Simulation summary

CaPdAuP2 (I-4m2) was studied in PBEsol (remark: without LO-TO splitting), where its maximum zone-center phonon frequency (no LO-TO splitting) equals 451 1/cm.

Within PBEsol, Cd3Zn3S2Te4 (Cm) (+0.5% biaxial strain in the (001) plane) (remark: without LO-TO splitting) is found to have a maximum zone-center phonon frequency (no LO-TO splitting) of 277 1/cm.

Within PBEsol+DMFT, Mn3PtC (P-4m2) (at the lattice parameters of Mn3PtN) is found to have a largest local d moment surviving at long times in the paramagnet of 2.476 μB and a largest instantaneous d-electron local moment of 2.961 μB.

Within HSE06, ZrSe (P63/mmc) (remark: doubtful: it includes the strain energy of another functional's geometry) is found to have a ΔHf of -1.46 eV/atom.

Within r2SCAN, LaNi2P2 (I4/mmm) (at 7.5 GPa) is found to have a relative volume change of -5.372 %.

CsRbNa2S2 (P4mm) was studied in PBEsol, where its bulk modulus B equals 24 GPa.

BaAgP (I41md) was studied in PBEsol, where its atomic volume equals 25.0 Å^3/atom. Experimentally, BaAgP (P63/mmc) has a volume of 25.76 Å³/atom (diffraction).

SnSi7 (Pmm2) (at 0.5 GPa) was studied in PBEsol (remark: without LO-TO splitting), where its maximum zone-center phonon frequency (no LO-TO splitting) equals 499 1/cm.

Zn3In2Te2 (R-3m) was studied in vdW-DF3-opt1, where its density of states within about 0.2 eV of the Fermi energy equals 0.513 states/eV per atom.

Pb2HgSn2S5 (R-3m) was studied in r2SCANh+SOC, where its calculated direct band gap equals 0.592 eV.

Within PBEsol, AgBiSF2 (Cmcm) is found to have an atomic volume of 19.4 Å^3/atom.

Within MACE-MPA-0 (machine-learned potential), Ta3Ir (Pm-3n) is found to have an atomic volume of 17.0 Å^3/atom.

Within HSE06, BSiPN4 (R3) is found to have a CBM effective mass of 1.48 m_e.

Within r2SCAN+D3(BJ), Be4Te3Se (Amm2) is found to have an atomic volume of 21.8 Å^3/atom.

RhAl3 (Pmmn) was studied in LDA (remark: doubtful: it includes the strain energy of another functional's geometry), where its ΔHf equals -0.58 eV/atom.

Within AM05, In6Sb2Se3S (Amm2) is found to have a density of states within about 0.4 eV of the Fermi energy of 0.333 states/eV per atom.

Within PBEsol+DMFT, La2NiZn (Amm2) (at 3 GPa) is found to have a largest local d moment surviving at long times in the paramagnet of 0.050 μB, a largest instantaneous d-electron local moment of 1.006 μB and a quasiparticle mass enhancement factor m*/mb of 1.062.

HfTa2VC3 (R3m) was studied in PBEsol, where its ρ(300 K) equals 108.4 micro-ohm cm.

Na3HF2 (P-3m1) was studied in PET-MAD-S 1.6 (machine-learned potential) (remark: without LO-TO splitting), where its maximum zone-center phonon frequency (no LO-TO splitting) equals 869 1/cm.

Within HSE06, FeCo2PtB2 (Fmm2) is found to have an atomic volume of 10.1 Å^3/atom.

Au4AgSn3 (Pmm2) (+2% strain applied along the [001] axis) was studied in HSE06, where its calculated band gap equals 0.00 eV.

Within rSCAN, Cd3ZnTeS3 (Pmm2) (remark: doubtful: it includes the strain energy of another functional's geometry) is found to have a mixing enthalpy with respect to Pmm2 Cd3ZnS4 and Pmm2 Cd3ZnTe4 of 23.27 meV per atom.

Within PBEsol, NbRuRhPt (Pmmm) is found to have an atomic volume of 14.5 Å^3/atom.

In3GaAlAs5 (Cm) was studied in B3LYP, where its atomic volume equals 27.2 Å^3/atom.